Calculated properties

rev-vdW-DF2 run on Hf3ZrS5Te3 (P3m1), +1.6% biaxial strain in the (0001) plane finished: atomic volume = 25.5 Å3/atom
r²SCAN run on monoclinic Cr2CdC (Cm), spins up-up-down finished: calculated bandgap = 0.00 eV
GGA-PBEsol run on Sr2Mn4SnSi3 (Amm2) finished: formation enthalpy = -0.27 eV/atom
r²SCAN run on orthorhombic Mo2RuNiSi2 (Ima2) finished: atomic volume = 15.2 Å3/atom
PET-OMat-S (machine-learned potential) run on orthorhombic Cu2InBSe4 (Aem2) finished: compression modulus = 64 GPa
HSE run on Hg4SnSe2Te3 (Imm2) finished: calculated bandgap = 0.00 eV
r²SCAN run on cubic LiFe3C (Pm-3m) (remark: doubtful) finished: formation enthalpy = 0.21 eV/atom
GGA-PBEsol run on rhombohedral Cu5Ge (R32), +0.75% uniaxial strain along [11-20] finished: D(E) averaged from about 0.2 eV below to about 0.2 eV above E_F = 0.281 states/eV per atom, E(ε) − E(0) = 0.276 meV atom⁻¹, σ_uniaxial (tensile > 0) = 0.962 GPa
rev-vdW-DF2 run on monoclinic CuIrCl6 (C2/m) finished: formation enthalpy = -0.57 eV/atom
r²SCAN run on hexagonal Fe2Pd7 (P-62m) finished: atomic volume = 14.6 Å3/atom
r²SCAN run on Cu2Sb-type MnAlGe (P4/nmm), -2.25% biaxial strain in the (001) plane, other dimensions held finished: net magnetic moment μ = 0.70 μB/atom; vs experiment: MnAlGe (P4/nmm): net moment = 0.567 μB/atom (extrapolated to 0 K, by magnetisation measurements, on a single crystal)
TM run on tetragonal SrIr2SiGe (I4mm) finished: D(E) averaged from about 0.2 eV below to about 0.2 eV above E_F = 0.280 states/eV per atom
SevenNet-l3i5+D3(BJ) (machine-learned potential) run on monoclinic BiTaO4 (P2/c), on the lattice of InTaO4 finished: compression modulus = 123 GPa
GGA-PBEsol run on tetragonal MgPd2Ag (P4/mmm) finished: elastic stiffness constant C13 = 124.6 GPa, elastic stiffness constant C33 = 158.4 GPa, elastic stiffness constant C44 = 82.77 GPa, ν (Hill average) = 0.340, v_L (polycrystal) = 4.601 km s⁻¹, transverse sound velocity v_t of the polycrystalline aggregate = 2.267 km s⁻¹
TASK run on tetragonal Mg2CdHgTe4 (I-4), +3% biaxial strain in the (001) plane, other dimensions held finished: electron band mass = 0.24 mₑ
GGA-PBEsol run on orthorhombic TiTaRh5Pt (Pmm2), on the lattice of TiTaCo5Pt finished: D(E) averaged from about 0.2 eV below to about 0.2 eV above E_F = 0.413 states/eV per atom, polycrystalline shear modulus in the Voigt-Reuss-Hill approximation = 272.3 GPa, E_VRH = 707.2 GPa, ν (Hill average) = 0.299, v_L (polycrystal) = 7.619 km s⁻¹, transverse sound velocity v_t of the polycrystalline aggregate = 4.081 km s⁻¹
r2SCAN+rVV10 run on TiZrVTe6 (Cm), +0.8% biaxial strain in the (001) plane finished: a-axis lattice constant = 14.98 Å, b-axis length = 3.844 Å, lattice parameter c = 9.423 Å, theoretical density = 6.194 g/cm3, mean nearest-neighbour distance = 2.780 Å, shortest Zr–neighbor distance in the first coordination shell = 2.845 Å
WC run on trigonal PtAl5 (P-3m1), on the lattice of NiAl5 finished: calculated bandgap = 0.00 eV
DFT-LDA run on triclinic C10H2CuF12O4 (P-1) finished: net magnetic moment μ = 0.03 μB/atom
r²SCAN run on Sr2Ti2Sb2OF2 (I4/mmm), +2.25% biaxial strain in the (001) plane, other dimensions held finished: D(E) averaged from about 0.2 eV below to about 0.2 eV above E_F = 0.413 states/eV per atom, E(ε) − E(0) = 12.54 meV atom⁻¹, mean biaxial stress (tension positive) = 4.348 GPa
PET-MAD-S 1.6+D3(BJ) (machine-learned potential) run on rhombohedral KNaLiAg3P2 (R3m) (remark: without LO-TO splitting) finished: highest Γ-point phonon frequency = 354 cm-1
WC run on hexagonal Ca2In (P-62m) finished: atomic volume = 31.7 Å3/atom; vs experiment: Ca2In (Pnma): volume = 32.53 Å³/atom (diffraction)
r²SCAN run on NbW2MoTe8 (P3m1) finished: D(E) averaged from about 0.4 eV below to about 0.4 eV above E_F = 0.296 states/eV per atom
PET-OMat-S (machine-learned potential) run on monoclinic Zr4NiPtGe2Si2 (Cm) finished: formation enthalpy = -0.93 eV/atom